Simulation summary

B₃Ca₄O₁₀Sb (space group Cm, monoclinic) by HSE06@PBE => calculated band gap 4.0 eV
Mo3WSe8, sheet by DFT (PBE) => formation energy -0.6 eV per atom
antifluorite magnesium stannide by DFT (r2SCAN) => bulk modulus 47 GPa; vs experiment: bulk modulus = 41.3 GPa (single crystal, from measured single-crystal elastic constants)
CuIn₂Sn₂ (space group C2/c, monoclinic), biaxial ε_∥ = +0.5%, (100) plane by DFT (PBEsol) => density of states within about 0.2 eV of the Fermi level 0.411 states/eV per atom, mean in-plane stress, positive in tension 0.526 GPa
BiSbSeTe₂ (space group Cm, monoclinic) by HSE03 (remark: doubtful: it includes the strain energy of another functional's geometry) => energy relative to the C2/m order with 56% unlike pairs 1.866 meV/atom
bismuth telluride, 2D sheet by SCAN => formation energy -0.1 eV per atom
Hf₄Si₅W (space group R3̄m, rhombohedral) by DFT (PBE) => density of states within about 0.2 eV of the Fermi level 0.276 states/eV per atom
greenockite (cadmium sulfide) by WC => volume 24 Å³ per atom; vs experiment: volume = 25.12 Å³/atom (diffraction)
CrTeO3F (space group P21/c) by PBE+U => largest spin moment on one atom 2.930 μB
hafnium titanate (space group P2₁/c, monoclinic) by AM05 (remark: doubtful: it includes the strain energy of another functional's geometry) => energy relative to the P-4m2 structure -80.62 meV/atom
AsBrCrLi (space group P3m1, trigonal) by MACE-MPA-0 (machine-learned potential) => bulk modulus 41 GPa
FeNbS₄ (space group P6̄m2, hexagonal) by hybrid DFT (HSE06) => magnetic moment 0.5 μB per atom